PBEsol predicts that yttrium bismuth molybdenum nitride (YBiMo$_{2}$N$_{6}$) (No. 15) has an onset of strong absorption (10 per μm) of 2.111 eV, a reflectance at 589 nm of 38.19 %, a refractive index at 589 nm of 4.183, an extinction coefficient at 589 nm of 0.457, a refractive index at 193 nm of 1.991 and an extinction coefficient at 193 nm of 2.070.

r²SCAN+D3(BJ) predicts that the (100) surface plane of magnesium zinc sulfide (Mg$_{2}$Zn$_{3}$S$_{5}$) (No. 119) (film thickness 7.7 Å) has a surface energy of 0.73 J/m².

PBEsol predicts that the (110) surface of Cr3GaC (Cmcm) (5.4 Å film) (remark: doubtful) has a net moment of 0.14 μB per atom.

PBEsol+DMFT gives a neutral Mg-site vacancy (VMg) in magnesium scandium titanium sulfide (MgScTiS$_{4}$) (No. 74) (cell size N$_{atoms}$ = 28) a largest lasting moment of a d shell in the paramagnet of 0.430 μB.

HISS gives the (11$\bar{2}$0) surface plane of lithium tin bromide (LiSnBr$_{3}$) (No. 161) (film thickness 3.6 Å) an ionization potential of 7.33 eV.

PET-OMAD-S (machine-learned potential) predicts that Ta$_{3}$WC$_{2}$N$_{2}$ (No. 25) has a volume of 10.7 Å³ per atom.

PET-OMat-S (machine-learned potential) gives TiSn$_{2}$S$_{2}$SeTe$_{3}$ (No. 1) (remark: doubtful: it includes the strain energy of another functional's geometry) an energy of mixing from Ti3S2SeTe3 and Sn3S2SeTe3 in the R3 structure of 7.542 meV/atom.

r²SCAN+D3(BJ)-ATM predicts that the (100) surface plane of Nb-Mo compound Nb$_{7}$Mo (No. 139) (film thickness 9.2 Å) has a surface energy of 2.56 J/m².

r²SCAN gives substitutional I on the Se site (ISe) (site 4 of 6) in CaAsSe$_{3}$ (No. 1) (1-in-18 replacement) a lattice constant a of 5.968 Å, a lattice constant b of 6.055 Å, a lattice constant c of 8.261 Å and a change in volume per atom of 1.707 %.

HISS gives the (010) surface plane of niobium chromium telluride (NbCrTe$_{5}$) (No. 11) (film thickness 9.3 Å) (remark: doubtful) an electron affinity of 4.99 eV.

r²SCAN predicts that the Ba-Sr-Ca-Sn compound BaSrCa$_{2}$Sn$_{2}$ (No. 31) has a volume of 36.6 Å³ per atom.

r²SCAN gives the (11$\bar{2}$0) surface plane of Ir-Rh-Co-Al compound IrRh$_{2}$CoAl$_{4}$ (No. 166) (film thickness 8.3 Å) a surface energy of 2.13 J/m².

PBEsol+D3(BJ) predicts that an ultrathin sheet of BiSbSeTe$_{2}$ (No. 160) (1L) has a calculated smallest direct gap of 0.986 eV.

HSE06+D3(BJ) gives neutral antisite Te on the Pt sublattice (TePt) (site 4 of 4) in Pt$_{2}$Se$_{3}$Te (No. 156) (36-atom cell, chemical potentials of the pure elements) (remark: doubtful: it includes the strain energy of another functional's geometry) a defect formation energy of 1.60 eV.

r²SCAN gives substitutional S on the Br site (SBr) in hexagonal lanthanum tribromide (No. 176) (1-in-18 replacement) a net spin moment of the cell of 1 μB and a largest spin moment on one atom of 0.497 μB.

HSE06 predicts that the (100) surface plane of Ba$_{2}$HfS$_{2}$Se$_{2}$ (No. 139) (film thickness 7.4 Å) has an electron affinity of 2.99 eV.

LDA predicts that the (010) surface plane of calcium lead tin oxide (Ca$_{2}$PbSnO$_{6}$) (No. 14) (film thickness 11.6 Å) has an ionization potential of 6.50 eV.

mBEEF predicts that substitutional N on the O site (NO) in silver nickel oxide (Ag$_{2}$NiO$_{2}$) (No. 166) (dopant: N, 25%) has a density of states within about 0.4 eV of the Fermi level of 0.253 states/eV per atom, a spin polarisation near the Fermi level of 60.26 %, a net spin moment of the cell of 0.697 μB and a largest spin moment on one atom of 0.766 μB.

rMS-RPBEl predicts that a thin film exposing the (110) face of titanium nickel germanide (TiNiGe) (thickness t ≈ 8 Å (ordered-cell indices), Sn substitution at the outermost Ge sites) has a calculated band gap of 0.00 eV.

PBEsol predicts that scandium zinc silicide (Sc$_{6}$Zn$_{5}$Si) (No. 65) has a density of states within about 0.4 eV of the Fermi level of 0.723 states/eV per atom.

LDA predicts that the (100) surface plane of InGa$_{2}$As$_{2}$Sb (No. 119) (film thickness 8.4 Å) has an ionization potential of 4.75 eV.

PBEsol predicts that Zn$_{5}$S$_{3}$Se$_{2}$ (No. 44) has an energy of formation of -0.76 eV per atom.

HISS predicts that an ultrathin sheet of bismuth thiobromide (No. 11) (2-layer stack) has a calculated band gap of 2.50 eV. Experimentally, bulk BiSBr (Pnma) has a band gap of 1.95 eV (experimental value quoted from Springer Materials).

r²SCAN+D3(BJ)-ATM+SOC predicts that the Mg-Rh-Ga compound Mg$_{5}$Rh$_{4}$Ga$_{2}$ (No. 2) has a density of states within about 0.4 eV of the Fermi level of 0.257 states/eV per atom.